Calculated properties

| Crystal | Symmetry | System | Functional | Remark | Result | experimental value |
|---|---|---|---|---|---|---|
| rhombohedral Ge3PbC6 | No. 160 | - | vdW-DF-cx | doubtful: it includes the strain energy of another functional's geometry | energy of formation 0.86 eV per atom | - |
| cubic MnNbZn4 | No. 216 | - | PET-OMat-S (machine-learned potential) | - | shear modulus (Hill average) 60.58 GPa; Young's modulus (Hill average) 151.0 GPa; elastic constant C11 175.9 GPa; elastic constant C12 60.94 GPa; elastic constant C44 62.76 GPa; Poisson's ratio (Hill average) 0.246 | - |
| triclinic C6H8N3O5Re | No. 2 | - | LDA | - | volume 8.9 Å³ per atom | volume 10.56 Å³/atom (292 K, diffraction) |
| tetragonal NaAlSe2 | No. 122 | - | PET-MAD-S 1.6 (machine-learned potential) | - | bulk modulus 31 GPa | - |
| orthorhombic LuVPO | No. 51 | -1% equibiaxial strain in (100) | HSE06 | - | volume 16.9 Å³ per atom | - |
| ilmenite-type nickel(II) titanate | - | - | SevenNet-0 (machine-learned potential) | - | volume 10.4 Å³ per atom | volume 10.08 Å³/atom (diffraction) |
| Na2MgCdF6 | R3 | - | LDA | doubtful | hole mass (harmonic mean over directions) 6.512 m_e | - |
| monoclinic Ag3P11 | No. 8 | +2% equibiaxial strain in (100) | r2SCAN | doubtful: the result may have an error that comes from the set-up or the analysis | longest distance from P to its first shell of neighbours 2.597 Å | - |